Q: What does PBE give for SrZrO3 in Cm?
A: The theoretical band gap E<sub>g</sub> is 3.63 eV.

Q: What does HSE06@PBE give for Ag1 Li1 Na6 S4 in C2/m?
A: The theoretical band gap E<sub>g</sub> is 3.44 eV.

Q: What does PBE+D3(BJ) give for ordered W<sub>0.75</sub>Mo<sub>0.25</sub>S<sub>2</sub> in P-6m2 (-0.75% biaxial strain parallel to (0001))?
A: The theoretical band gap E<sub>g</sub> is 0.84 eV.
When W0.75Mo0.25S2 (alloy, P63/mmc) is measured, the optical gap is 1.9 eV (1 layer, reflectance contrast at room temperature).

Task: estimate the r2SCAN+rVV10 result for boron monoarsenide in P6<sub>3</sub>/mmc (+1.5% biaxial strain parallel to (0001)) (remark: doubtful: so small a gap may close between the k-points).
Answer: theoretical band gap E<sub>g</sub> 0.08 eV
In the lab, unstrained BAs (cubic, F-43m) shows a band gap of 1.81 eV.

Task: estimate the LDA result for MgSO4 in Cmcm (-0.75% uniaxial strain along [010]).
Answer: theoretical band gap E<sub>g</sub> 5.58 eV

Task: estimate the revPBE result for C3 Cr1 Ta2 in Immm (+2% biaxial strain parallel to (001)).
Answer: theoretical band gap E<sub>g</sub> 0.00 eV

Q: What does PBE give for HfZrTi2Cr8 in P3m1?
A: The theoretical band gap E<sub>g</sub> is 0.00 eV.

Q: What does PBE0@PBE give for paraelectric lithium metaniobate?
A: The theoretical band gap E<sub>g</sub> is 5.13 eV.
In the lab, LiNbO3 (R3c) shows an optical gap of 3.7 eV (298 K).

Task: estimate the PBE result for Al1 La1 Ru1 in Imma (+0.75% biaxial strain parallel to (001)).
Answer: theoretical band gap E<sub>g</sub> 0.00 eV

Task: estimate the GW (G₀W₀@PBE) result for aluminium nitride.
Answer: theoretical band gap E<sub>g</sub> 5.76 eV
In the lab, AlN (P63mc) shows a band gap of 6.2 eV (wurtzite, 300 K, direct).

Task: estimate the PBE+D3 result for MgGeN2 in P3m1 (-1.6% uniaxial strain along [0001]).
Answer: theoretical band gap E<sub>g</sub> 0.19 eV
Experiment gives MgGeN2 (Pna21) a band gap of 4.28 eV (film, optical transmittance).

Q: What does PBEsol give for Rb2CaZnF6 in P4/mmm?
A: The theoretical band gap E<sub>g</sub> is 4.67 eV.

Task: estimate the HSE06 result for Mo1 Si6 W2 in C222.
Answer: theoretical band gap E<sub>g</sub> 0.33 eV

Q: What does HSE06@PBE give for ordered MgGe<sub>0.5</sub>Si<sub>0.5</sub>O<sub>3</sub> in Cc (-1.2% biaxial strain parallel to (010))?
A: The theoretical band gap E<sub>g</sub> is 5.31 eV.

Q: What does r2SCAN give for Ge1 Si1 W1 in Cmmm (-1.2% biaxial strain parallel to (001))?
A: The theoretical band gap E<sub>g</sub> is 0.00 eV.

Task: estimate the HSE06@PBE result for elemental silicon.
Answer: theoretical band gap E<sub>g</sub> 1.18 eV
As measured, it has a band gap of 1.12 eV (adamantine, 300 K).